Simulation summary

Crystal, Symmetry, Case, expt., Functional, Remark, Result
CaY2Au2CuIn3, #38, -, -, PBEsol, -, enthalpy of formation -0.68 eV atom⁻¹
LTO La2NiO4, -, -, "ordered moment 1.7 μB (for Ni, roughly, by neutron diffraction)", PBEsol, "doubtful: the moment doesn't fit the electron count, so bands are partly filled on this k-mesh", density of electronic states g(E) within roughly 0.4 eV on either side of the Fermi level 0.271 states/eV per atom; spin polarisation near the Fermi level -44.08 %; largest local magnetic moment (spin contribution) 0.495 μ_B
Li2BaSiTe4, #121, -, -, PBEsol, without LO-TO splitting, highest-frequency Γ mode without LO–TO splitting 349 cm^-1
AgCl, -, "(001) slab, ca. 8 Å thick", -, BLYP, -, E_vac − E_VBM 5.18 eV
Cd3Hg3S2Te4, Pm, "Cl substituting for Te (site 2 of 4), 1 in 8", -, HSE06, -, theoretical widest gap in the density of states around EF 0.311 eV; theoretical occupied-unoccupied gap 0.000 eV
LaPtGa2, -, "(001) slab, ~9 Å thick, indexed on the ordered crystal's axes", -, HSE06, -, density of electronic states g(E) within roughly 0.2 eV on either side of the Fermi level 0.760 states/eV per atom
Ti3AlC2, #194, "Ge_C defect, substituted fraction x = 1/16", -, PBEsol, -, density of electronic states g(E) within roughly 0.4 eV on either side of the Fermi level 0.344 states/eV per atom
Mg14InGa, #123, "neutral V_Mg defect (site 3 of 5), supercell size: 64 atoms", -, r2SCAN+SOC, doubtful, density of electronic states g(E) within roughly 0.4 eV on either side of the Fermi level 0.350 states/eV per atom
TiPo, P63/mmc, -, -, rev-vdW-DF2, -, density of electronic states g(E) within roughly 0.4 eV on either side of the Fermi level 1.040 states/eV per atom
IrAlF6, #148, -, -, HSE06, -, theoretical lowest direct bandgap 4.460 eV
Hg4Zn3Cd3S6Te4, #8, -, -, Stillinger-Weber (force field), -, bulk elastic modulus 63 GPa
SrAg2InGa, #44, "neutral Ag_In defect, supercell size: 25 atoms", -, WC, -, density of electronic states g(E) within roughly 0.4 eV on either side of the Fermi level 0.468 states/eV per atom
Ga4SbAs3, #8, -, "GaAs0.75Sb0.25 (alloy, F-43m): band gap 1.08 eV (film, 300 K, photoemission)", rev-vdW-DF2, -, theoretical band gap 0.00 eV
La2Ru2GeSi, #99, "Pb_Si defect, substituted fraction x = 1/4", -, r2SCAN, -, unit-cell edge length a 4.338 Å; unit cell dimension c 7.188 Å; ⟨d⟩ from the doped site to its 4 NNs 2.762 Å; per-atom volume change ΔV/V0 3.046 %
AuSn5Sb4, #139, -, -, HSE06, -, theoretical band gap 0.00 eV
NbRhPt3, #63, -, -, HSE06, -, density of electronic states g(E) within roughly 0.2 eV on either side of the Fermi level 0.606 states/eV per atom
Nb4B2SnAs, P-6m2, "(11-20) surface, 5.0 Å film", -, PBEsol, -, surface energy σ 2.68 J m-2
willemite-II Si3N4, -, "neutral V_Si defect, 28-atom host supercell, N-rich regime", -, PET-OMat-S (machine-learned potential), -, defect formation enthalpy ΔHf 7.61 eV
(1 1 0)-oriented SrV2O6 surface, #12, 13.4 Å thick film, -, PBEsol, -, electron affinity 4.18 eV
AlIn2Si3C3N3, #157, -, -, RPA@r2SCAN, -, "energy of mixing ΔE_mix (reference states: AlSiCN and InSiCN, both in space group P3m1) -8.783 meV atom⁻¹"
FeAu4, #139, -, -, r2SCAN, -, enthalpy of formation 0.03 eV atom⁻¹
TiSnS3Se, #156, "neutral V_S defect (site 2 of 6), 36 atoms per supercell, pure elements as reference", -, LDA, doubtful: it includes the strain energy of another functional's geometry, defect formation enthalpy ΔHf 1.74 eV
InCu2Ga, P4/mmm, -, -, PBEsol, -, density of electronic states g(E) within roughly 0.4 eV on either side of the Fermi level 0.318 states/eV per atom
In2SSe2, -, 2D form, -, TASK, -, E_vac − E_VBM 6.63 eV